{"formula": "willemite-II Si3N4", "sg": "I-43d, cubic", "case": "Al atom occupying a Si lattice site (Al_Si), 1 in every 12 substituted", "xc": "DFT-PBEsol", "unit-cell parameter a [angstrom]": 6.489, "avg. dopant–NN distance (4 neighbors) [angstrom]": 1.859, "ΔV_atom/V_atom [%]": 1.512}
{"formula": "(010)-oriented TaZr surface", "sg": "Cmmm, orthorhombic", "case": "t_film = 14.3 Å", "xc": "DFT-PBEsol", "density of states at the Fermi level [states/eV per atom]": 1.529}
{"formula": "Ru2GeSi", "sg": "P21", "case": "(001) surface, 9.6 Å film", "xc": "DFT-PBE", "mean NN distance [angstrom]": 2.417, "slab thickness between the outermost nuclei [angstrom]": 8.728, "smallest interatomic separation [angstrom]": 2.347}
{"formula": "WTaS4", "sg": "P-6m2, hexagonal", "case": "vanadium atom occupying a Ta lattice site, 1 in every 4 substituted", "xc": "PBE+D3(BJ)", "mean density of states in a window of roughly ±0.4 eV centred on E_F [states/eV per atom]": 0.316, "spin polarization near the Fermi level [%]": -6.87, "M_tot per cell [Bohr magnetons]": 1.486, "max. atomic spin moment m_s [Bohr magnetons]": 0.828}
{"formula": "HfS3", "sg": "P2_1/m, monoclinic", "case": "nanosheet, N = 2 layers", "xc": "HSE06@PBE", "electron affinity χ [eV]": 4.4}
{"formula": "PtSSe", "case": "nanosheet", "xc": "HSE06@PBE", "remark": "doubtful", "electron affinity χ [eV]": 4.5}
{"formula": "ZrSnO4", "sg": "I41/a", "xc": "DFT-r2SCAN", "remark": "doubtful: the cell and its end members may not have kept one structure", "ΔH_mix relative to SnO2 (P42/nmc) and ZrO2 (P42/nmc) [meV/atom]": -20.59}
{"formula": "(100)-oriented ε-SnAg3 surface", "sg": "Pmmn, orthorhombic", "case": "t_film = 11.9 Å", "expt.": "bulk SnAg3 (Pmmn): band gap 0 eV (a metal, no gap)", "xc": "DFT-r2SCAN", "computed band gap [eV]": 0.0}
{"formula": "WO3", "sg": "Pm-3m, cubic", "case": "N atom occupying an O lattice site (N_O), 1 in every 24 substituted", "xc": "DFT-PBEsol", "remark": "doubtful", "substitutional energy [eV]": 4.7}
{"formula": "(001)-oriented NiBaS2 surface", "sg": "P4/nmm, tetragonal", "case": "t_film = 8.8 Å", "xc": "vdW-DF-cx", "workfunction [eV]": 4.1}
{"formula": "GaTe", "case": "nanosheet", "xc": "DFT-PBEsol", "unit-cell parameter a [angstrom]": 4.065, "unit-cell edge length b [angstrom]": 23.46, "thickness between the outermost atoms [angstrom]": 5.454}
{"formula": "MoWCr2Si8", "sg": "P-1", "xc": "DFT-PBEsol", "volume per atom [Å3/atom]": 13}
{"formula": "(11-20)-oriented BaSi2 surface", "sg": "P6/mmm, hexagonal", "case": "t_film = 4.1 Å", "xc": "DFT-PBEsol", "mean NN distance [angstrom]": 2.682, "slab thickness between the outermost nuclei [angstrom]": 2.463, "smallest interatomic separation [angstrom]": 2.283}
{"formula": "(001)-oriented IrNbSi surface", "sg": "Pnma, orthorhombic", "case": "t_film = 14.5 Å", "xc": "PET-OMat-S (machine-learned potential)", "surface energy γ [J/m²]": 2.6}
{"formula": "Ga4TeSe2S", "sg": "P3m1", "case": "neutral Ga-on-Se antisite (site 2 of 2), 32-atom cell, from the pure elements", "xc": "PBE+D3(BJ)", "formation enthalpy [eV]": 2.8}
{"formula": "In2GaS4", "sg": "P3m1", "case": "neutral In vacancy (4-fold site), 28-atom cell", "xc": "r2SCAN+D3(BJ)", "remark": "doubtful", "mean density of states in a window of roughly ±0.4 eV centred on E_F [states/eV per atom]": 0.116}
{"formula": "Ni3AgAl6", "sg": "P-3m1", "xc": "EAM (force field)", "ΔH_mix relative to Ag2Al3 (P-3m1) and Ni2Al3 (P-3m1) [meV/atom]": 14.24}
{"formula": "VBiP2Br2", "sg": "Pm, monoclinic", "xc": "PBE+D3(BJ)", "max. atomic spin moment m_s [Bohr magnetons]": 0.269}
{"formula": "TiGeN2O", "sg": "Cc", "xc": "DFT-PBE", "remark": "doubtful", "electron effective mass m* [mₑ]": 2.00}
{"formula": "(110)-oriented antifluorite PbMg2 surface", "case": "t_film = 19.6 Å", "xc": "EAM (force field)", "surface energy γ [J/m²]": 0.2}
{"formula": "FeS", "sg": "P4/nmm, tetragonal", "case": "nanosheet, N = 5 layers", "xc": "DFT (LDA)", "remark": "doubtful", "workfunction [eV]": 5.1}
{"formula": "rock-salt RbBr", "sg": "Fm-3m", "case": "(110) surface, 4.8 Å film", "expt.": "bulk RbBr (Fm-3m): band gap 7.5 eV (at an uncertain temperature)", "xc": "PBE0@PBE", "computed band gap [eV]": 5.9}
{"formula": "cubic K2SiF6", "sg": "Fm-3m", "xc": "DFT (LDA)", "largest normal-mode wavenumber at the simulation cell's Brillouin-zone center [cm^-1]": 740.4}
{"formula": "B1 PbTe", "expt.": "a = 6.44 Å (NaCl type (B1))", "xc": "DFT-PBE", "unit-cell parameter a [angstrom]": 6.569}